Simulation summary

According to HSE06, KZn2BO3Cl2 in R32 (-0.75% biaxial strain in the (0001) plane) has an a-axis lattice constant of 4.919 Å, a unit-cell parameter c of 27.10 Å, a mass density of 2.627 g/cm³, an average nearest-neighbor distance of 1.901 Å, a min. K–1NN distance of 3.204 Å and a longest K–neighbour distance in the first coordination sphere of 3.204 Å. Experimentally, unstrained KZn2BO3Cl2 (R32) has a = 4.962, c = 26.386 Å (293 K, X-ray diffraction). According to r2SCAN, LaCoPoO$_6$ in No. 149 (+4.5% isotropic strain within the (0001) plane) has an a-axis lattice constant of 5.424 Å, a unit-cell parameter c of 4.997 Å, a mass density of 6.558 g/cm³, an average nearest-neighbor distance of 2.012 Å, a min. La–1NN distance of 2.471 Å and a longest La–neighbour distance in the first coordination sphere of 2.471 Å. According to r2SCAN, Ca$_2$IrSi in No. 38 has an a-axis lattice constant of 4.127 Å, a unit-cell parameter b of 4.574 Å, a unit-cell parameter c of 10.23 Å, a mass density of 5.168 g/cm³ and an average nearest-neighbor distance of 2.664 Å. At the r2SCAN level, NbPd$_2$Al in No. 123 (at 6 GPa) shows an a-axis lattice constant of 2.834 Å, a unit-cell parameter c of 7.289 Å, a mass density of 9.434 g/cm³, an average nearest-neighbor distance of 2.628 Å, a min. Al–1NN distance of 2.559 Å and a longest Al–neighbour distance in the first coordination sphere of 2.834 Å.